crystal & space group & case & functional & volume [Å3/atom] & experiment \\
\hline
Bi2 Mg1 Te4 & R$\bar{3}$m & - & r2SCAN+rVV10 & 32.6 & - \\
EuB$_2$O$_4$ (europium(II) metaborate) & Pccn & - & r²SCAN & 11.4 & EuB2O4 (Pbcn): volume 12.34 Å³/atom (diffraction) \\
Cr4 La3 N20 Th1 Y8 & P422 & - & r²SCAN & 13.1 & - \\
Pd12 Ti1 & Im$\bar{3}$ & - & r²SCAN & 15.4 & - \\
CdSiN2 & Pna21 & - & r2SCAN+rVV10 & 11.8 & - \\
Ti4CuC3 & P63/mmc & - & r²SCAN & 11.5 & - \\
Heusler LiNi$_2$Ge & Fm$\bar{3}$m & - & r²SCAN & 11.1 & - \\
Ge1 K2 Si10 & Ama2 & - & HSE & 21.2 & - \\
Cd3 Se2 Te1 & P3m1 & - & r2SCAN+rVV10 & 30.4 & - \\
As2 Be2 Ra1 & I4/mmm & - & r2SCANh & 20.6 & - \\
W2As3S4 & P312 & - & vdW-DF-cx & 21.5 & - \\
Ca1 Ce1 O8 V2 & I$\bar{4}$m2 & - & HSE & 13.6 & - \\
CoGa4 & R-3m & - & r²SCAN & 16.6 & - \\
Au1 Ge11 Sc16 & P$\bar{4}$ & - & r²SCAN & 20.2 & - \\
Cu2 O11 Re2 Ta2 Te2 & I4/mmm & - & r²SCAN & 16.5 & - \\
Ge6 La5 Th3 & R3 & - & r²SCAN & 28.3 & - \\
Ga7 Mn3 & C2/m & - & r²SCAN & 16.4 & - \\
Ge1 H2 O6 V2 & Pnma & - & r2SCAN+U & 9.7 & - \\
Cu1 Li1 Ni2 O8 V2 & C2/m & - & r2SCAN+rVV10 & 10.4 & - \\
Ca1 Fe1 O5 Si1 & C2/c & - & r²SCAN & 11.0 & - \\
Pd3 Rh1 Sn1 Te1 & Pmn2$_1$ & - & r2SCAN+rVV10 & 17.4 & - \\
Li3Bi3Te2O12 & Ia-3d & - & GGA-PBEsol & 12.4 & - \\
Cu3 K1 Sr2 Zn1 Zr1 & P3m1 & - & r2SCAN+rVV10 & 29.9 & - \\
F10 K12 Si1 Te3 & Pmmm & - & HSE & 24.0 & - \\
HfGeO$_4$ (hafnium germanate) & C2 & - & r²SCAN & 10.4 & HfGeO4 (I41/a): volume 10.34 Å³/atom (diffraction) \\
H2 O4 Rb2 Ti1 & C2/c & - & HSE & 17.3 & - \\
Al2SnSe4 & Cccm & - & r2SCAN+rVV10 & 25.4 & - \\
NiTiO$_3$ (nickel titanium trioxide) & C2/m & - & r²SCAN & 11.1 & NiTiO3 (R-3): volume 10.08 Å³/atom (diffraction) \\
Zr7W2Ge2C8 & P63/mmc & - & r²SCAN & 13.5 & - \\
Ag1 Cl4 Nd1 & P3 & - & r2SCAN+rVV10 & 22.5 & - \\
Hf1 Nb1 Te4 & P2/m & - & r²SCAN & 30.4 & - \\
C9 In2 O4 Si9 & P3m1 & spin polarisation off & r2SCAN+rVV10 & 10.8 & - \\